First-principles data

Task: estimate the SevenNet-l3i5 (machine-learned potential) result for Si2 Ti1 W1 (Imm2, #44).
Answer: lowest q = 0 optical phonon frequency ν_opt (minus sign if imaginary) 113.9 cm⁻¹

Task: estimate the PET-OMat-S (machine-learned potential) result for Sc2 Se1 Sn1 (R3̄m, #166).
Answer: mean atomic volume 22.6 Å³/atom

Task: estimate the HISS result for Be2 Nb1 (P6/mmm, #191).
Answer: electronic density of states near the Fermi level (within about 0.2 eV) 0.258 states/eV per atom, average Fermi velocity 6.558 10⁵ m/s, Voigt–Reuss–Hill shear modulus 157.3 GPa, Hill Young's modulus E_H 363.2 GPa, elastic modulus C11 349.6 GPa and elastic modulus C12 25.87 GPa

Task: estimate the r²SCAN result for Hf1 N4 Nb1 Ru2 (P3m1, #156).
Answer: ρ 8.763 g/cc, mean distance to the closest neighbouring atom 2.030 Å, lattice parameter a 3.119 Å, c lattice constant 11.91 Å and mean bond length between the Ru site and its 6 nearest neighbours 2.422 Å

Task: estimate the HSEsol+SOC result for Pb3 Si2 (R3̄m, #166) (on the lattice of Sn3Si2).
Answer: calculated bandgap 0.00 eV

Q: What does HSE06 give for Al6 Ge2 Rh1 (P6̄2m, #189) (remark: doubtful: it includes the strain energy of another functional's geometry)?
A: The heat of formation is -0.33 eV/atom.

Task: estimate the GGA-PBEsol result for Ag1 Al1 S1 Se3 Zn2 (Cm, #8).
Answer: heat of formation -0.65 eV/atom

Q: What does DD-RSH-CAM give for Ba3 Se2 Te1 (P3̄m1, #164)?
A: The calculated bandgap is 2.88 eV.

Q: What does PBEsol+D3 give for Br1 Cl1 H2 K4 (P2/m, #10) (-3% biaxial strain in the (001) plane)?
A: The calculated minimum direct band gap is 3.761 eV.

When SrZrO3 (Pnma) is measured, the volume is 13.79 Å³/atom (diffraction).
Q: What does PET-OMAD-S (machine-learned potential) give for SZO (R3c, #161)?
A: The mean atomic volume is 13.7 Å³/atom.

Q: What does GGA-PBEsol give for Ag3Cu (P63/mmc) (on the lattice of Pt3Cu)?
A: The 300 K lattice-scattering resistivity in the basal plane is 2.485 uOhm cm, the c-axis electron-phonon resistivity at room temperature is 1.863 uOhm cm, the λ_e-ph is 0.153 and the electron mean free path λ (300 K) is 39.45 nm.

Task: estimate the r²SCAN result for Ag2 Cu1 In1 (P4/mmm, #123).
Answer: lattice parameter a 3.989 Å, c lattice constant 4.250 Å, ρ 9.677 g/cc and mean distance to the closest neighbouring atom 2.821 Å

Task: estimate the r²SCAN result for Cu2PbSTeSe (P21).
Answer: ρ 6.304 g/cc, mean distance to the closest neighbouring atom 2.398 Å, lattice parameter a 7.094 Å, lattice parameter b 6.820 Å and conventional unit cell angle β 119.4 degrees

Task: estimate the WC result for H2 Na2 S1 (C2/c, #15).
Answer: heat of formation -0.62 eV/atom

Task: estimate the HSE06 result for Au1 Pd2 V1 (Fmmm, #69).
Answer: mean atomic volume 15.5 Å³/atom

Task: estimate the LDA result for potassium hydrogen sulfide (P2₁/m, #11) (+2.4% biaxial strain in the (001) plane) (remark: doubtful: it relaxed to a cell whose proportions differ from the given one's by over 8%).
Answer: E_strain 3.579 meV per atom and mean in-plane normal stress in the tension-positive convention 1.087 GPa

Task: estimate the rVV10 result for Pb3 Se5 Zn2 (R3m, #160) (+1% biaxial strain in the (0001) plane) (remark: without LO-TO splitting).
Answer: highest-frequency Γ mode without LO–TO splitting 225 cm⁻¹

Task: estimate the r²SCAN result for ilmenite-type zinc metastannate (-3% biaxial strain in the (0001) plane).
Answer: strain perpendicular to the (0001) plane 2.815 %

Task: estimate the r²SCAN result for O2 Ra1 Sr1 (R3̄m, #166).
Answer: total (electronic + ionic) dielectric constant 31.0

Task: estimate the r²SCAN result for Al1 In2 N3 (P3̄m1, #164) (-0.8% biaxial strain in the (0001) plane).
Answer: E_strain 2.384 meV per atom and mean in-plane normal stress in the tension-positive convention -4.003 GPa

Measurements on unstrained BeSe (zincblende, F-43m) find a smallest direct gap of 5.5 eV (direct gap at zone centre).
Q: What does HSE06 give for zinc blende beryllium selenide (F4̄3m, #216) (+3% biaxial strain in the (001) plane, other dimensions held)?
A: The calculated minimum direct band gap is 4.815 eV.

Task: estimate the optB88-vdW result for K1 Na1 Sn1 Sr1 (F4̄3m, #216).
Answer: calculated bandgap 0.85 eV

Q: What does HISS give for CaWO4 (I41/a) (+2.25% shear strain between [110] and [001])?
A: The lowest q = 0 optical phonon frequency ν_opt (minus sign if imaginary) is 85.30 cm⁻¹.

Q: What does HSE06 give for ScRh3 (Pm-3m) (on the lattice of TaRh3)?
A: The lowest q = 0 optical phonon frequency ν_opt (minus sign if imaginary) is 179.2 cm⁻¹.

Q: What does LAK give for Al1 Ba2 Zn1 (P4/mmm, #123)?
A: The mean atomic volume is 37.1 Å³/atom.

Task: estimate the SevenNet-l3i5 (machine-learned potential) result for As3 Mg2 P1 Si2 (C2, #5).
Answer: bulk elastic modulus 63 GPa

Q: What does LDA give for Ir1 Ni3 Pt5 (P31m, #157) (remark: doubtful: it includes the strain energy of another functional's geometry)?
A: The heat of formation is 0.05 eV/atom.

Q: What does HSE06 give for F6 Sc1 Y1 (Fm3̄m, #225) (on the lattice of YGaF6)?
A: The calculated bandgap is 9.81 eV.

Q: What does GGA-PBEsol give for Mn3Ga2Al (Cmmm) (+4.5% shear strain between [010] and [001])?
A: The lowest q = 0 optical phonon frequency ν_opt (minus sign if imaginary) is 160.6 cm⁻¹.

Q: What does SevenNet-l3i5 (machine-learned potential) give for Cd1 Mg1 P4 Pb2 (I4̄, #82) (remark: without LO-TO splitting)?
A: The highest-frequency Γ mode without LO–TO splitting is 296 cm⁻¹.

Q: What does PET-MAD-S 1.6 (machine-learned potential) give for Cs4 In4 Po1 Te3 (I4mm, #107)?
A: The mean atomic volume is 44.1 Å³/atom.

Q: What does SG4 give for thallium oxychloride (Pmmn, #59)?
A: The calculated bandgap is 0.77 eV.